Calculated properties

When orthorhombic GdCoGe3 (Cmmm, #65) is calculated with DFT-PBEsol, the crystal density is 8.136 g/cc, the average distance from each atom to its closest neighbor is 2.437 Å, the lattice parameter a is 4.068 Å, the cell length b is 21.41 Å, the c lattice constant is 4.069 Å and the closest interatomic contact involving cobalt is 2.262 Å. When α-tetrathiafulvalene (C6H4S4) (P21/c, #14) is calculated with r2SCAN+D3(BJ), the lattice parameter a is 7.255 Å, the cell length b is 3.893 Å, the c lattice constant is 13.68 Å, the crystal density is 1.788 g/cc, the average distance from each atom to its closest neighbor is 1.307 Å and the angle β between the conventional lattice vectors a and c is 100.7 °. As measured, it has a = 7.364, b = 4.023, c = 13.922 Å (295 K, X-ray diffraction, on the paper's own axes). When cubic LiNbFeSn (F-43m, #216) (-0.5% (001) biaxial strain) is calculated with optB86b-vdW, the cell volume per atom is 14.3 Å³/atom. We ran PET-MAD-S 1.6 (machine-learned potential) on tetragonal Sr2PdAg (P4/mmm, #123) and found that its formation enthalpy is -0.41 eV/atom.